compound  symmetry  case  experiment  functional  remark  net magnetic moment μ [μB/atom]
Pt$_3$Ni  Pmmm  (110) slab, 8.8 Å film  -  r2SCAN+rVV10  -  0.54
ScCrO$_4$  I4$_1$/amd  (110) slab, 4.8 Å film  -  PBEsol+SOC  -  0.17
CrCo$_3$  P6$_3$/mmc  -  -  TM  doubtful  0.24
Ca$_2$CoNiO$_2$  I-42m  -  -  optB88-vdW  -  0.17
NaMgCuF6  P312  -  -  HSE  -  0.22
Fe4CoPt3  I4/mmm  (100) surface, 3.8 Å film  -  GGA-PBEsol  -  1.91
MnAu2Ga  Fm-3m  -  -  PBEsol+SOC  -  0.98
MoCrMnAl  F-43m  -  -  DFT-LDA  -  0.47
Fe$_3$Pt  I4/mmm  (100) slab, 5.5 Å film  -  HSE  doubtful: the run may have ended in a false, metastable or unconverged electronic or spin state  2.54
Fe$_3$Ge  Fm-3m  -  saturation moment per atom = 1.323 μB (saturation magnetisation)  MGGAC  -  1.86
Co$_2$Ni$_3$Al$_2$  C2/m  (110) slab, 9.8 Å film  -  HSE  doubtful: the run may have ended in a false, metastable or unconverged electronic or spin state  0.70
Ti$_2$ZrMoSe$_8$  C2/m  ultrathin sheet, 1 layer  -  DFT-LDA  -  0.00
MnFe$_3$Co$_2$  Cmmm  (010) slab, 17.9 Å film  -  DFT-LDA  -  2.05
Fe4Zn3  -  (001) film, about 10 Å thick ({100} on the underlying cubic axes), with In for the outermost Zn  -  SCAN+rVV10  -  1.42
VSn3SSe7  Cm  sheet, 1 layer  -  DFT-LDA  -  0.05
HfCrRuAl  F-43m  (110) slab, 19.8 Å film  -  mBEEF  -  0.77